## beta-strontium aluminate (P63, hexagonal)
r2SCAN results
ΔHf: -3.3 eV/atom
observed: SrAl2O4 (P21): formation enthalpy -2325 kJ/mol (298 K, Barin's thermochemical tables)

## GdTa3O9 (P21/m), (10-2) surface, ending in 2 O over 2 O and O, from the bulk band edges
r2SCAN results
EA: 4.0 eV

## (001) ScCo2CP surface (Cmcm, orthorhombic), outermost layer a half-occupied layer of ScP, subsurface Co
r2SCAN results
surface energy γ: 2.2 J m-2

## KCu2NbSe4 (Ama2), Se vacancy, site 4b at 0.25 0.29 0.49
HSE06 results
remark: further charges may be stable
transition level ε(0/1+) measured from the VBM: 0.97 eV
transition level ε(0/1+) measured down from the CBM: 1.24 eV

## α-VO(TeO3) (P21/c, monoclinic), (001) face, outermost layer O, subsurface OTe
r2SCAN+U results
surface relaxation Δz of the outer O atoms (relative to the slab center, outward positive): -0.03 angstrom

## V3GeC (Cmcm, orthorhombic), strontium dissolved at low concentration
r2SCAN results
remark: it replaces Ge
enthalpy of solution at saturation: 5.64 eV
ΔV: 14.9 Å³ per solute atom

## Cd2Zn2Te3Se (C2), (11-1) surface, ending in Te over CdZn, from the bulk band edges
HSE06 results
EA: 4.0 eV

## (001) Hg2CdSe3 surface (Cc, monoclinic), outermost layer a half-occupied layer of Hg2Cd, subsurface 3 Se
r2SCAN+rVV10 results
mean surface excess energy per unit area: 0.73 J m-2
half the trace of the mean surface stress tensor (tensile positive): 0.7 N/m

## Janus SnSeS (P3m1, trigonal), point defect Va_Sn
HSE06 results
transition level ε(2+/4+) measured from the VBM: 0.23 eV
transition level ε(2+/4+) measured down from the CBM: 1.39 eV
transition level ε(1+/2+) measured from the VBM: 0.60 eV
transition level ε(1+/2+) measured down from the CBM: 1.03 eV
transition level ε(0/1+) measured from the VBM: 0.70 eV
transition level ε(0/1+) measured down from the CBM: 0.92 eV

## TeSe (P1), Cl on Se's site, site 1a at 0.5 0.23 0.68, in the growth that favours it most
r2SCAN+rVV10 with HSE06 band edges results
remark: further charges may be stable
E_form (EF at midgap): 0.91 eV

## BN (boron nitride) (F-43m, cubic), Va_N-S_N associate
r2SCAN results
remark: S_N–v_N(0) can rearrange into a lower defect; S_N–v_N can rearrange into a lower defect
metastable transition level ε(1-/0) measured from the VBM: 5.06 eV

## CsTa3O6(SeO3)2 (P-3m1), C on O's site, site 6i at 0.49 0.51 0.82
r2SCAN with HSE06 band edges results
remark: further charges may be stable
transition level ε(2+/4+) measured from the VBM: 2.55 eV
transition level ε(2+/4+) measured down from the CBM: 1.59 eV
transition level ε(2-/2+) measured from the VBM: 3.27 eV
transition level ε(2-/2+) measured down from the CBM: 0.88 eV

## monoclinic zirconia (P21/c, monoclinic), H_i-Mg_Zr associate
r2SCAN results
remark: the host may rearrange around Mg_Zr–H_i(+1)
metastable transition level ε(0/1+) measured from the VBM: 0.53 eV

## Ge2ON2 (Cmc21, orthorhombic), point defect C_O
HSE06 results
remark: further charges may be stable
transition level ε(3+/4+) measured from the VBM: 0.18 eV
transition level ε(3+/4+) measured down from the CBM: 4.25 eV
transition level ε(2+/3+) measured from the VBM: 0.38 eV
transition level ε(2+/3+) measured down from the CBM: 4.05 eV
transition level ε(0/2+) measured from the VBM: 1.26 eV
transition level ε(0/2+) measured down from the CBM: 3.18 eV

## Ba2Ge (Pnma, orthorhombic), point defect N_Ge, defect formation energy minimized over growth conditions
r2SCAN with HSE06 band edges results
remark: further charges may be stable
E_form (EF at midgap): 1.18 eV

## (100) Sr2ScAlSe5 surface (Cmc21, orthorhombic), outermost layer Sr2ScAlSe5, subsurface Sr2ScAlSe5
r2SCAN+rVV10 results
surface relaxation Δz of the outer Sc atoms (relative to the slab center, outward positive): -0.52 angstrom
surface relaxation Δz of the outer Sr atoms (relative to the slab center, outward positive): -0.18 angstrom
surface relaxation Δz of the outer Al atoms (relative to the slab center, outward positive): -0.38 angstrom

## Sc4Te4Se (C2/m)
r2SCAN+rVV10 results
ΔHf: -1.5 eV/atom

## HfO2 (hafnium oxide) (Pca21, orthorhombic), point defect Se_O, Wyckoff position 4a (0.13, 0.43, 0.36)
r2SCAN with HSE06 band edges results
remark: further charges may be stable
zero-phonon transition energy for electron capture by the q = +2 defect: 4.01 eV
Franck–Condon relaxation energy on electron trapping by the +2 charge state: 2.51 eV
avg. phonon energy (e⁻ capture at q = +2): 48 meV
Huang–Rhys factor S (lower bound, electron capture, q = +2): 52.0
classical barrier for nonradiative electron capture in the +2 charge state: 0.23 eV
PL band maximum ħω_max for radiative capture of a CBM electron in charge state +2: 1.51 eV

## (110) RbCuO surface (I4/mmm, tetragonal), outermost layer 2 Rb, subsurface CuO2, from the bulk band edges
HSE06 results
ionization potential (IP): 3.4 eV

## orthorhombic aluminum molybdate, point defect H_i
HSE06 results
transition level ε(0/1+) measured from the VBM: 3.75 eV
transition level ε(0/1+) measured down from the CBM: 1.54 eV
transition level ε(1-/0) measured from the VBM: 5.12 eV
transition level ε(1-/0) measured down from the CBM: 0.17 eV

## Y3BiO7 (P-1, triclinic), point defect Bi_Y, 2i site at (0.46, 0.99, 0.25), in equilibrium with the host's decomposition products
r2SCAN with HSE06 band edges results
remark: further charges may be stable
E_form (EF at midgap): 0.36 eV

## MgAlRhO4 (Fd-3m, cubic), disordered solid solution
r2SCAN results
average aluminum–oxygen nearest-neighbour (NN) separation: 1.93 angstrom
average rhodium–oxygen nearest-neighbour (NN) separation: 2.05 angstrom

## AlN (aluminum nitride), Si_Al-Hf_Al associate
HSE06 results
remark: the host may rearrange around Hf_Al–Si_Al(-2)
association energy ((Hf_Al–Si_Al)²⁻ from Hf_Al¹⁻ + Si_Al¹⁻, positive if bound): 1.66 eV

## Y2ScInS6 (R3, rhombohedral), small electron polaron
r2SCAN results
remark: no self-trapped carrier was found
energy gain upon self-trapping: 0.00 eV